Measurements on Ge2Se3 (amorphous) find an optical gap of 1.8 eV.
Task: estimate the vdW-DF-cx result for Ge₂Se₃ (R3̄m).
Answer: calculated band gap 0.00 eV

Task: estimate the HSE06 result for Cd4TeS3 (R3m).
Answer: calculated band gap 0.67 eV

Task: estimate the r2SCAN result for GePtSc₂ (Fm3̄m).
Answer: calculated band gap 0.00 eV

Experimentally, Al4SiC4 (P63mc) has a band gap of 2.4 eV (hexagonal, single crystal, UV-Vis-NIR transmittance).
Task: estimate the evGW0 result for Al4SiC4 (P63mc).
Answer: calculated band gap 2.29 eV

Task: estimate the HSE06 result for AgBr₆Rb₂Sc (Fm3̄m).
Answer: calculated band gap 4.14 eV

Q: What does r2SCAN give for La6BO6N3 (Cmcm)?
A: The calculated band gap is 1.37 eV.

Q: What does HSE06 give for half-Heusler FeTeTi?
A: The calculated band gap is 2.03 eV.

Task: estimate the r2SCAN result for GdLiTe₂ (R3̄m).
Answer: calculated band gap 1.01 eV

In the lab, NdCuO2 (R-3m) shows an optical gap of 3.14 eV (powder).
Task: estimate the HSE06 result for NdCuO2 (R-3m) (remark: 4f levels left out).
Answer: calculated band gap 3.78 eV

Task: estimate the HSE06 result for strontium gallogermanate (C2).
Answer: calculated band gap 4.87 eV

Q: What does HSE06 give for AlGeP (R3m)?
A: The calculated band gap is 1.16 eV.

Task: estimate the HSE06 result for KNaTeO3 (P-3).
Answer: calculated band gap 4.77 eV

Q: What does G0W0 with spin-orbit coupling give for Re₃S₆Tl₂ (C2/c)?
A: The calculated band gap is 1.88 eV.

Q: What does HSE06 give for Mg2ZnS3 (Cmc21)?
A: The calculated band gap is 4.25 eV.

When SnSe (phase not stated) is measured, the band gap is 0.9 eV (indirect, bulk).
Q: What does r²SCAN+rVV10 give for stannous selenide (I4mm)?
A: The calculated band gap is 0.23 eV.

Q: What does DD-RSH-CAM with spin-orbit coupling give for MgCd2S3 (Cmc21)?
A: The calculated band gap is 3.66 eV.

Task: estimate the HSE06 result for BaNi2F6 (P-31m).
Answer: calculated band gap 6.18 eV

Q: What does G0W0 with spin-orbit coupling give for NaAlTe2 (I4/mcm)?
A: The calculated band gap is 2.56 eV.

In the lab, ThOTe (P4/nmm) shows an optical gap of 1.45 eV (at an unstated temperature, by optical absorption, on a single crystal).
Q: What does HSE06 give for thorium oxide telluride (P4/nmm)?
A: The calculated band gap is 1.42 eV.

Q: What does r²SCANh give for SrMg3GeN4 (Cm)?
A: The calculated band gap is 2.43 eV.

In experiments on AlP (F-43m), the band gap is 2.43 eV (zinc blende, 298 K).
Q: What does DD-RSH-CAM give for zinc-blende aluminum monophosphide?
A: The calculated band gap is 2.50 eV.

Q: What does HSE06 give for ordered Bi₂Te₂.₅S₀.₅ (Cm) (remark: without spin-orbit coupling)?
A: The calculated band gap is 0.91 eV.

Task: estimate the HSE06 result for hexagonal Bi₂Ge₂Te₅ (P3̄m1).
Answer: calculated band gap 1.03 eV

Task: estimate the HSE06 result for Bi₂Se₄Sn (R3̄m) (remark: without spin-orbit coupling).
Answer: calculated band gap 0.61 eV